{"formula": "tetragonal Ba3Bi3Cd2", "sg": "P-4m2, tetragonal", "xc": "PBE", "formation energy [eV per atom]": -0.49}
{"formula": "NbS2Se2W", "case": "freestanding sheet, biaxial in-plane strain ε = +1.6%", "xc": "PBE", "calculated band gap [eV]": 0.00}
{"formula": "trigonal GaIn3S2Se2", "sg": "P3m1, trigonal", "case": "biaxially strained by +1.5% in the (0001) plane", "xc": "PBE+D3(BJ)", "lattice constant a [Å]": 3.942, "lattice constant c [Å]": 16.04, "density [g/cm³]": 4.894, "mean distance to the nearest neighbour [Å]": 2.569, "shortest distance from S to its first shell of neighbours [Å]": 2.454, "longest distance from S to its first shell of neighbours [Å]": 2.547}
{"formula": "monoclinic PtTe4V", "sg": "P2/m, monoclinic", "xc": "PBE+D3(BJ)", "lattice constant a [Å]": 5.618, "lattice constant b [Å]": 3.835, "lattice constant c [Å]": 6.836, "density [g/cm³]": 8.529, "mean distance to the nearest neighbour [Å]": 2.691, "β of the conventional cell [°]": 90.74}
{"formula": "CaFe3Mn4O12", "sg": "R-3", "xc": "PBE+U", "formation energy [eV per atom]": -1.91}
{"formula": "cubic Ca2MnO6Ti", "sg": "Fm-3m, cubic", "case": "fixed Sr2TiMnO6 cell", "xc": "SevenNet-0 (machine-learned potential)", "bulk modulus [GPa]": 130}
{"formula": "tetragonal GeHf2", "sg": "I4/mcm, tetragonal", "xc": "SCAN", "density of states within about 0.2 eV of the Fermi level [states/eV per atom]": 0.362}
{"formula": "monoclinic S5TaV", "sg": "Pm, monoclinic", "xc": "PBE", "mean distance from the S site to its first shell of neighbours [Å]": 2.341}
{"formula": "zinc-blende tin carbide", "xc": "PBEsol", "bulk modulus [GPa]": 134}
{"formula": "SnSSe", "sg": "P3m1", "case": "P3m1 order with 10% unlike pairs", "xc": "r2SCAN+D3(BJ)", "density [g/cm³]": 5.171, "mean distance to the nearest neighbour [Å]": 2.638, "lattice constant a [Å]": 3.743, "lattice constant c [Å]": 30.40}
{"formula": "Pd2Pb", "sg": "P63/mmc", "xc": "PET-MAD-S 1.6 (machine-learned potential)", "lowest optical phonon at the zone centre (negative if imaginary) [cm⁻¹]": -63.81}
{"formula": "C54 niobium disilicide", "expt.": "NbSi2 (P6222): density = 5.69 g/cm³", "xc": "PBE", "lattice constant a [Å]": 4.814, "lattice constant b [Å]": 8.494, "lattice constant c [Å]": 8.691, "density [g/cm³]": 5.572, "mean distance to the nearest neighbour [Å]": 2.558}
{"formula": "KLaCd2O4", "sg": "P4/mmm", "case": "+1% uniaxial strain along [100]", "xc": "PBEsol", "lattice constant c [Å]": 6.942, "density [g/cm³]": 6.026, "mean distance to the nearest neighbour [Å]": 2.318, "shortest distance from Cd to its first shell of neighbours [Å]": 2.159, "longest distance from Cd to its first shell of neighbours [Å]": 2.192, "mean transverse strain [%]": -0.322}
{"formula": "monoclinic CN3Ti8", "sg": "P2/m, monoclinic", "case": "+4.5% uniaxial deformation along [010], cell otherwise fixed", "xc": "r²SCAN", "density of states within about 0.4 eV of the Fermi level [states/eV per atom]": 0.544, "energy relative to the unstrained cell [meV/atom]": 31.10, "uniaxial stress, positive in tension [GPa]": 17.03}
{"formula": "rhombohedral Cd2Pb2SnTe5", "sg": "R3m, rhombohedral", "case": "biaxially strained by +1.5% in the (0001) plane", "xc": "WC", "calculated band gap [eV]": 0.00}
{"formula": "YGaAlN3", "sg": "Cm", "xc": "HSE06@PBE", "calculated band gap [eV]": 3.67}
{"formula": "orthorhombic CaS2TeZn2", "sg": "Imm2, orthorhombic", "xc": "HSE06@PBE", "calculated smallest direct gap [eV]": 1.613}
{"formula": "orthorhombic ordered PbS0.75Se0.25", "sg": "Cmmm, orthorhombic", "case": "biaxially strained by -3% in the (001) plane", "xc": "LDA", "energy relative to the unstrained cell [meV/atom]": 16.94, "mean in-plane stress, positive in tension [GPa]": -3.872}
{"formula": "orthorhombic lead bromide", "sg": "Cmce, orthorhombic", "case": "(001) plane strained biaxially by +3%, remaining dimensions unchanged", "expt.": "unstrained PbBr2 (Pnma): optical gap = 3.97 eV (8 K, polarized reflectance)", "xc": "PBE0@PBE", "calculated smallest direct gap [eV]": 4.271}
{"formula": "tetragonal rutile tin dioxide", "xc": "LDA+U", "hole mass (harmonic mean over directions) [m_e]": 1.491}
{"formula": "Ge5CSi10", "sg": "P1", "xc": "PET-MAD-S 1.6 (machine-learned potential)", "volume [Å³ per atom]": 19.4}
{"formula": "SnGeO4", "sg": "I41md", "case": "+3% biaxial strain in the (001) plane, other dimensions held", "xc": "PBEsol", "remark": "doubtful", "mean electronic relative permittivity": 5.000, "long-wavelength refractive index (mean over directions)": 2.236}
{"formula": "cubic ordered In0.25Ga0.75Sb", "sg": "P-43m, cubic", "xc": "MACE-MPA-0 (machine-learned potential)", "volume [Å³ per atom]": 31.4}
{"formula": "hexagonal AlGaIn2O6", "sg": "P-6m2, hexagonal", "case": "uniaxially strained by +2% along [0001]", "xc": "HSE06@PBE", "calculated band gap [eV]": 3.13}